Q: What does r²SCAN give for the V₄Pd (010) surface [Fmmm] (6.4 Å thick film)?
A: The work function is 4.9 eV.

Q: What does r2SCAN+D3(BJ) give for NbVB₂ [I4₁md]?
A: The density of states within about 0.4 eV of the Fermi level is 0.312 states/eV per atom.

Q: What does r²SCAN give for HfSn2GeO8 [Cmmm]?
A: The formation energy is -2.3 eV/atom.

Task: estimate the optB88-vdW result for a (100) film of Co₃PtPd₂ (~11 Å thick, indexed on the ordered crystal's axes).
Answer: density of states within about 0.2 eV of the Fermi level 1.166 states/eV per atom, spin polarisation near the Fermi level -72.00 % and largest spin moment on one atom 1.960 μB

Task: estimate the GGA-PBEsol result for a (100) film of CaInN (thickness t ≈ 11 Å (ordered-cell indices), Hg substitution at the outermost In sites).
Answer: density of states within about 0.2 eV of the Fermi level 0.466 states/eV per atom

Task: estimate the HSE result for Sr₂Ca₂La₄In₇Sn [R3̄m] (dopants far apart).
Answer: density of states within about 0.4 eV of the Fermi level 0.509 states/eV per atom

When In0.75Al0.25P (alloy, P63mc) is measured, the band gap is 2.05 eV (nanostructure, 300 K, cathodoluminescence).
Q: What does HSE give for a neutral vacant Al site in ordered In₀.₇₅Al₀.₂₅P [I4̄2m] (supercell of 32 atoms) (remark: doubtful: the moment doesn't fit the electron count, so bands are partly filled on this k-mesh)?
A: The calculated widest gap near the Fermi level is 1.450 eV, the calculated gap between filled and empty levels is 0.000 eV, the net spin moment of the cell is 0.750 μB and the largest spin moment on one atom is 0.083 μB.

Task: estimate the r2SCAN+SOC result for the (001) surface of Cs2PdH2 [Pnnm] (13.6 Å film).
Answer: electron affinity 1.0 eV

Task: estimate the BEEF-vdW result for the (110) surface of SrPtIn4 [Cmcm] (13.2 Å film).
Answer: work function 3.7 eV

Q: What does r2SCAN+D3(BJ)-ATM give for the InAlO₃ (112̄0) surface [R3c] (5.1 Å thick film)?
A: The calculated band gap is 2.2 eV.

Q: What does HSEsol give for a neutral Mg-on-Sb antisite (8-fold site) in MgLaSb2 [P4/nmm] (32-atom cell)?
A: The density of states within about 0.4 eV of the Fermi level is 0.424 states/eV per atom.

Task: estimate the r²SCAN result for a neutral vacant Al site (site 1 of 3) in WAl₃ [Pmm2] (supercell of 32 atoms).
Answer: density of states within about 0.4 eV of the Fermi level 0.360 states/eV per atom

Q: What does HSE give for the LiCrSe₂ (112̄0) surface [R3̄m] (3.7 Å thick film)?
A: The largest spin moment on one atom is 3.348 μB.

Q: What does r2SCAN+SOC give for a neutral Ta vacancy (next to 2 As and 4 P) in Ta2Nb4As3P3 [Imm2] (48-atom cell)?
A: The density of states within about 0.4 eV of the Fermi level is 0.348 states/eV per atom.

Q: What does HSE give for Y2Ni2AlGa3 [Cm]?
A: The bulk modulus is 98 GPa.

Q: What does SevenNet-0 (machine-learned potential) give for a neutral vacant Ni site in TiRuNiAl [F4̄3m] (relative to the pure elements, supercell of 32 atoms)?
A: The formation energy is 1.6 eV.